Calculated properties

formula & symmetry & system & method & remark & result & expt. \\
\hline
YCd$_{3}$ & Fm$\bar{3}$m & - & rev-vdW-DF2 & - & lowest optical phonon at the zone centre (negative if imaginary) 89.71 cm⁻¹ & - \\
Au$_{6}$CdZrSe$_{6}$ & R3 & - & HSE06 & - & calculated smallest direct gap 1.368 eV & - \\
B27 FeB & - & +2% (001) biaxial strain, out-of-plane dimension fixed & revPBE & - & density of states within about 0.2 eV of the Fermi level 0.838 states/eV per atom; spin polarisation near the Fermi level -50.29 %; largest spin moment on one atom 1.372 μB & unstrained FeB (Pnma): ordered moment 1.1 μB (for Fe, 4 K, magnetisation) \\
CdZnSnO$_{4}$ & Pmma & - & r²SCAN & - & calculated smallest direct gap 0.968 eV & - \\
V$_{3}$Ga & Cmmm & - & LDA & doubtful: it includes the strain energy of another functional's geometry & energy of formation -0.06 eV/atom & - \\
LiH2OCl & Cmcm & - & PET-OMat-S (machine-learned potential) & - & volume 11.3 Å³/atom & volume 11.26 Å³/atom (173 K, diffraction) \\
Ag$_{2}$In$_{2}$IClBr$_{2}$ & P4mm & - & PBE & - & hole mass (harmonic mean over directions) 0.797 m_e; elastic constant C11 22.04 GPa; elastic constant C12 13.15 GPa; elastic constant C13 1.07 GPa; elastic constant C33 2.12 GPa & - \\
MgGaSe$_{2}$I & P2/m & - & GW (G0W0 from PBE) & - & calculated band gap 1.29 eV & - \\
RuNiSi3 & I4mm & - & PET-OMat-S (machine-learned potential) & - & elastic constant C11 141.9 GPa; elastic constant C12 222.2 GPa; elastic constant C13 107.8 GPa; elastic constant C33 270.2 GPa; elastic constant C44 40.28 GPa & - \\
Pd$_{4}$Se & P$\bar{4}$2$_{1}$c & (001)-plane biaxial strain: -0.5% & PET-OMAD-S (machine-learned potential) & - & energy relative to the unstrained cell 0.377 meV/atom; mean in-plane stress, positive in tension -0.775 GPa & - \\
ZrGeSi$_{2}$O$_{8}$ & C2/m & at a pressure of 6 GPa & r²SCAN & - & longest distance from O to its first shell of neighbours 2.033 Å; change in volume -2.122 % & - \\
Pb3Zr2TiO9 & Pm & -2% biaxial strain in the (001) plane & SevenNet-0+D3(BJ) (machine-learned potential) & - & energy relative to the unstrained cell 5.328 meV/atom; mean in-plane stress, positive in tension -2.120 GPa & - \\
MgGe$_{2}$O$_{5}$ & P$\bar{1}$ & - & SevenNet-0 (machine-learned potential) & - & energy of formation -1.95 eV/atom & - \\
Ge$_{2}$V$_{2}$Te$_{5}$ & P$\bar{3}$m1 & - & rVV10 & without LO-TO splitting & top optical phonon 177 cm-1 & - \\
orthorhombic LaLuO$_{3}$ & - & +3% strain along the [010] axis, no transverse cell relaxation & PBE & - & energy relative to the unstrained cell 7.334 meV/atom; uniaxial stress, positive in tension 5.403 GPa & - \\
HfSnSiGeO$_{8}$ & Cm & - & PBE & - & volume 12.0 Å³/atom & - \\
CoSb6Te2 & P-62m & - & rVV10 & - & density of states at the Fermi level 0.626 states/eV per atom & - \\
Ag$_{3}$In$_{3}$Sn$_{2}$ & Pmm2 & at a pressure of 4 GPa & PBE & - & lattice constant a 4.541 Å; lattice constant b 6.154 Å; lattice constant c 6.413 Å; density 8.391 g/cm³; mean distance to the nearest neighbour 2.922 Å & - \\
tetragonal BaTiO$_{3}$ & P4mm & - & r²SCAN & - & volume 13.1 Å³/atom & volume 12.86 Å³/atom (diffraction) \\
HfWTi$_{2}$O$_{8}$ & Pmmm & (001)-plane biaxial strain: +2.4% & PBEsol & - & volume 11.6 Å³/atom & - \\
antifluorite Mg$_{2}$Sn & - & - & PBE+D3 & - & longitudinal speed of sound in a polycrystal 4.537 km/s; transverse speed of sound in a polycrystal 2.578 km/s; elastic Debye temperature 290.2 K & Debye temperature 340 K (from elastic constants, from measured elastic constants) \\
hexagonal Mg$_{2}$Ni & - & - & PBE & - & lattice constant a 5.198 Å; lattice constant c 13.20 Å; density 3.462 g/cm³; mean distance to the nearest neighbour 2.645 Å; shortest distance from Ni to its first shell of neighbours 2.599 Å; longest distance from Ni to its first shell of neighbours 2.684 Å & a = 5.198, c = 13.21 Å (diffraction), density 3.46 g/cm³ (Mg2Ni type) \\
TaS2 & P63/mmc & on the lattice of TaSe2 & LDA & - & density of states within about 0.2 eV of the Fermi level 0.802 states/eV per atom & - \\
Hf$_{2}$NTe & Pmm2 & - & PBE & doubtful & density 11.46 g/cm³ & - \\
hexagonal VWS₄ & P6̄m2 & - & PBE+D3(BJ) & - & energy of formation -0.97 eV/atom & - \\
1T-TiSe2 & P-3m1 & - & rVV10 & - & density 5.078 g/cm³; mean distance to the nearest neighbour 2.583 Å; lattice constant a 3.581 Å; lattice constant c 6.060 Å; mean distance from the Ti site to its 6 nearest neighbours 2.583 Å & density 5.26 g/cm³ (hexagonal), a = 3.541, c = 5.986 Å (CdI2 type) \\
NbW$_{2}$CN$_{2}$ & P3m1 & at a pressure of 8 GPa & r²SCAN & - & change in volume -2.979 % & - \\
BiCuSeO & P4/nmm & at a pressure of 10 GPa & PBEsol & - & lowest optical phonon at the zone centre (negative if imaginary) 70.30 cm⁻¹ & - \\
Mg4SeTe3 & P3m1 & - & PET-OMat-S (machine-learned potential) & - & volume 32.5 Å³/atom & - \\
SC16 AlAs & - & - & PET-OMat-S+D3(BJ) (machine-learned potential) & - & volume 20.8 Å³/atom & AlAs (F-43m): volume 22.67 Å³/atom (diffraction) \\
wurtzite GaN & P63mc & +3.6% biaxial strain in the (0001) plane & PBE & without LO-TO splitting & top optical phonon 630 cm-1 & unstrained GaN (P63mc): highest zone-centre phonon 692 cm⁻¹ (300 K, inelastic x-ray scattering) \\
HfV$_{3}$N$_{4}$ & P4/mmm & with the lattice vectors of HfTi$_{3}$N$_{4}$ & PBEsol & - & density of states within about 0.2 eV of the Fermi level 0.867 states/eV per atom; spin polarisation near the Fermi level 18.85 %; largest spin moment on one atom 0.647 μB & - \\